Computed values

Formula  Space group  Case  observed  Theory  Remark  Net magnetic moment [μB/atom]
Fe2PtPd  Pmmm, #47  -  -  LDA  -  1.59
barium hexafluoroiridate(IV)  R-3m, #166  +3% strain applied along the [11-20] axis  -  r2SCAN-L  -  0.12
Ti2WMoCo8  P3m1, #156  at p = 1.5 GPa  -  r²SCAN  -  0.88
NiCr2S4  C2/m, #12  -  -  WC  -  0.62
barium nickel niobate  P-3m1, #164  -1.5% strain applied along the [11-20] axis  unstrained Ba3NiNb2O9 (P-3m1): saturation moment per atom 0.1467 μB (polycrystal, in a saturating field, 1.4 K, high-field DC magnetization)  GGA-PBEsol  -  0.13
Li2MnTeO6  R3, #146  UUD spin structure  -  GGA-PBEsol  -  0.10
PtNi7  P-6m2  +2.4% biaxial strain in the (0001) plane  -  GGA-PBEsol  -  0.61
MnPd  P4/mmm, #123  +3% biaxial strain parallel to (001)  -  HSE06  not the ground state  2.37
NbCr2Se5S  Cm, #8  +1% strain applied along the [010] axis  -  HSE06  -  0.61
MgRuO4  I41/amd  -  -  r²SCAN  -  0.00
VTiTaO6  P42nm, #102  -  -  HSE06  -  0.22
copper(II) tantalate  P-421m, #113  -  -  HLE17  -  0.11
BaCeGe2  Cmcm, #63  -  -  GGA-PBEsol  -  0.25
Sc2MnCuSi4  Amm2, #38  -  -  MS-B86bl  -  0.23
TiWMoCo  Imm2, #44  +0.5% strain applied along the [010] axis  -  HSE06  -  0.39
CoIn2Ni9  P4/mmm, #123  -  -  GGA-PBEsol  -  0.43
CoIr2Zn  P4mm, #99  -  -  LDA  -  0.08
iron oxychloride  P2/c, #13  -  -  r2SCAN+rVV10  -  0.00
C30H15IN9  P1, #1  -  -  LDA  -  0.00
MoMn3Te4  P-43m, #215  -  -  rSCAN  doubtful  1.38
Sc5Co4Ga  P4/mmm  +0.8% uniaxial strain along [100]  -  r²SCAN  -  0.16
MnRh2Ga  Fm-3m, #225  parallel magnetic moments  -  GGA-PBEsol  -  1.03
CoNiRu6  Cmmm  -  -  r²SCAN  -  1.05
IrCo5Ni  Cmmm, #65  -  -  r²SCAN  -  1.52
manganese tetraboride  Immm, #71  strained +4.5% in shear between [001] and [100]  -  GGA-PBEsol  -  0.11
Mn3PtNi4  I4/mmm, #139  -  -  r²SCAN  -  1.68
W2V2STe7  P3m1, #156  -1% biaxial strain parallel to (0001)  -  rev-vdW-DF2  -  0.14
BaLa2MnS5  I4/mcm, #140  AFM stacking of FM (101) layers  -  SOGGA  -  0.00
paramontroseite vanadium dioxide  -  +2% [001] uniaxial strain, lateral dimensions fixed  -  HSE06  -  0.33
MgNi2Ga  Fm-3m  on the lattice of MgPd2Ga  -  LAK  doubtful  0.32
PuIn2  Cmmm, #65  -  -  MS1  not the ground state  0.00
URh2Si2  I4/mmm, #139  -  -  OFR2  -  0.00